Computed values

r²SCAN run on boron sulfide-I finished: calculated least direct gap = 2.71 eV
LDA run on SrMg3SiN4 in I41/a finished: calculated band gap = 2.79 eV; vs observed: optical gap 3.9 eV (tetragonal, UCr4C4-type)
BEEF-vdW run on Ta2AlC MAX phase in P63/mmc (remark: without LO-TO splitting) finished: highest zone-center phonon frequency = 658 cm-1
OFR2 run on 312 MAX phase Ti₃GeC₂ finished: bulk modulus = 188 GPa; vs observed: bulk modulus 179 GPa (anvil cell compression)
PBE+D3 run on praseodymium arsenide in Fm3̄m finished: formation energy = -1.51 eV/atom; vs observed: formation enthalpy -73.4 kcal/mol, or -1.59 eV/atom (NaCl structure)
r²SCAN run on matlockite-type strontium fluorochloride in P4/nmm finished: bulk modulus = 54 GPa; vs observed: bulk modulus 53.7 GPa
BEEF-vdW run on cesium tetrachlorocuprate in Pnma finished: spin moment of Cu = 0.51 μB
r²SCAN run on Heusler Rh2MnGe in Fm-3m finished: lattice constant a = 6.039 Å; vs observed: a = 5.993 Å (L21, 298 K)